Relaxed structures from a DFT study of anatase TiO2 (I41/amd) with W on 6.25% of the Ti sites (1.8×10²¹ cm⁻³); periodic array of neutral dopants, at the undoped r2SCAN lattice

They can include metastable forms, forms that only their symmetry keeps from distorting, and reference structures, such as a clean host or a free molecule. Many lattices were held, and may come from another functional.

A doped cell at another concentration (64 O, 31 Ti and 1 W atoms, net moment 0.1 μB), relaxed in r2SCAN on the undoped crystal's lattice:
96
Lattice="-7.5551 -7.5551 0 7.5551 -7.5551 0 0 -7.5551 9.58" pbc="T T T"
O -0.006 -14.167 0.792
O -3.778 -10.387 0.792
O 0.006 -10.387 0.792
O 3.777 -10.365 0.812
O -3.778 -6.612 0.792
O 0.006 -6.611 0.792
O 3.777 -6.633 0.811
O -0.006 -2.831 0.791
Ti 0 -12.277 1.196
Ti -3.777 -12.236 1.217
Ti -7.514 -8.499 1.179
Ti -3.777 -8.499 1.198
Ti -0.041 -8.499 1.179
W 3.778 -8.5 1.196
Ti -3.777 -4.763 1.216
Ti 0 -4.722 1.197
O -1.889 -12.283 1.603
O 1.889 -12.271 1.602
O -5.665 -8.499 1.603
O -1.89 -8.499 1.602
O 1.912 -8.499 1.583
O 5.643 -8.499 1.582
O -1.89 -4.716 1.603
O 1.889 -4.728 1.603
O 3.778 -8.499 3.149
O -0.009 -16.056 3.181
O -3.778 -12.266 3.185
O 0 -12.277 3.19
O 3.777 -12.289 3.185
O -3.777 -8.5 3.185
O 0.008 -8.501 3.181
O 0 -4.722 3.19
Ti -1.884 -12.276 3.586
Ti 1.884 -12.279 3.586
Ti -5.657 -8.5 3.603
Ti -1.899 -8.5 3.603
Ti -1.885 -4.724 3.586
Ti 1.884 -4.721 3.586
Ti -1.831 -16.054 3.667
Ti 1.83 -8.5 3.666
O -1.903 -14.166 3.999
O 1.881 -14.167 3.997
O -5.673 -10.387 3.997
O -1.882 -10.387 3.997
O 1.904 -10.388 3.999
O 5.651 -10.388 3.999
O -1.882 -6.612 3.997
O 1.903 -6.611 3.999
O -1.879 -16.054 5.585
O 1.894 -16.055 5.578
O -5.668 -12.275 5.584
O -1.887 -12.275 5.584
O 1.887 -12.28 5.584
O 5.668 -12.28 5.584
O -1.895 -8.499 5.579
O 1.88 -8.5 5.585
Ti 1.865 -17.943 5.979
Ti 1.866 -14.166 5.979
Ti -5.665 -14.142 5.996
Ti -1.889 -14.142 5.997
Ti -1.864 -10.387 5.979
Ti 1.89 -10.412 5.996
Ti 5.665 -10.412 5.996
Ti -1.865 -6.612 5.979
O -0.002 -17.943 6.391
O -3.778 -14.17 6.397
O -0.002 -14.166 6.391
O 3.777 -14.154 6.39
O -3.778 -10.4 6.39
O 0.003 -10.388 6.391
O 3.778 -10.384 6.396
O 0.003 -6.611 6.391
O -1.89 -17.95 7.978
O 1.889 -17.928 7.976
O -5.666 -14.158 7.978
O -1.889 -14.158 7.978
O 1.889 -14.18 7.976
O 5.666 -14.181 7.976
O -1.889 -10.372 7.976
O 1.89 -10.396 7.977
Ti 3.777 -14.106 8.309
Ti -3.779 -10.447 8.308
Ti 0.001 -21.717 8.389
Ti -3.778 -17.932 8.373
Ti -0.002 -17.947 8.39
Ti -3.778 -14.176 8.372
Ti -0.002 -14.161 8.389
Ti 0.001 -10.392 8.39
O 0 -19.832 8.786
O -3.778 -16.054 8.789
O -0.011 -16.054 8.789
O 3.777 -16.055 8.825
O -3.777 -12.269 8.795
O 0 -12.277 8.786
O 3.778 -12.285 8.794
O 0.013 -8.499 8.789

A doped cell (Ti15WO32, net moment 0.7 μB), relaxed in r2SCAN on the undoped crystal's lattice:
{"group": "I-4m2", "cell": {"a": 7.555, "c": 19.16}, "sites": [["O", "4e", 0, 0, 0.1044], ["O", "4e", 0, 0, 0.3983], ["O", "4f", 0, 0.5, 0.1035], ["O", "4f", 0, 0.5, 0.6042], ["O", "8i", 0, 0.2494, 0.0213], ["O", "8i", 0, 0.2494, 0.5208], ["O", "8i", 0, 0.2499, 0.2291], ["O", "8i", 0, 0.2503, 0.7291], ["O", "16j", 0.2483, 0.25, 0.3539], ["Ti", "2a", 0, 0, 0], ["Ti", "4f", 0, 0.5, 0.0016], ["Ti", "8h", 0.2473, 0.2527, 0.25], ["Ti", "8i", 0, 0.2488, 0.1245], ["Ti", "8i", 0, 0.2569, 0.6288], ["W", "2b", 0, 0, 0.5]]}
